Calculated properties

Compound	Symmetry	System	Method	Remark	Result	observed
cubic Sc2O3	Ia-3	-	GGA-PBE	-	formation energy -3.55 eV per atom	formation enthalpy -1908.7 kJ/mol (298 K)
cobalt orthosilicate (Co2SiO4)	Pnma, orthorhombic	-	r²SCAN+rVV10	-	calculated least direct gap 1.31 eV	-
2H-MoSe2	P63/mmc	-	r²SCAN+D3	-	formation energy -0.75 eV per atom	formation enthalpy -234.2 kJ/mol, or -0.8091 eV/atom (powder, 298.15 K, fluorine-combustion calorimetry)
Heusler-type trimanganese silicide	-	-	GGA-PBEsol	-	volume 10.7 Å³ per atom	volume 11.71 Å³/atom (diffraction)
ScSI	Pmmn	on the r2SCAN+rVV10 structure	PBEsol-1/2	-	calculated least direct gap 2.89 eV	-
hcp Sc	P63/mmc	-	rVV10	-	magnetic moment 0.00 μB per atom	-
RuIn3	P42/mnm, tetragonal	-	revPBE+D3	-	lattice constant a 7.014 Å; lattice constant c 7.210 Å	a = 6.995, c = 7.236 Å (powder X-ray diffraction)
CsCl-type rhodium aluminide	-	-	SCAN	-	lattice constant a 2.959 Å	a = 2.99 Å (CsCl type)
scheelite-type calcium molybdate	I41/a, tetragonal	geometry: r2SCAN	G0W0 from r²SCAN, plus r²SCAN's shift by spin-orbit coupling	-	calculated band gap 5.70 eV	band gap 3.87 eV (powder, optical band gap)
Heusler Co2TiGa	-	-	B3LYP	in its own antiferromagnetic order	magnetic moment 0.00 μB per atom	saturation moment per atom 0.2 μB (L2_1)
half-Heusler HfPtSn	-	-	SCAN	-	volume 20.8 Å³ per atom	volume 20.94 Å³/atom (diffraction)
wurtzite AlN	P63mc	-	r²SCAN	of the electrons alone, at long wavelengths	refractive index 2.05; birefringence 0.0466	refractive index 2.1 (infrared)
Pd2HfGa	Fm-3m, cubic	-	HSE06+D3	-	lattice constant a 6.290 Å	-
LiNb3O8	P21/c	-	r²SCANh	-	static dielectric constant 33.6	static permittivity 34
LaCoGe3	I4mm, tetragonal	-	r²SCAN+D4	-	spin moment of Co 0.00 μB	-
β-gallium(II) sulfide	P63/mmc, hexagonal	-	PBE+D3	-	volume 21.6 Å³ per atom	volume 21.57 Å³/atom (diffraction)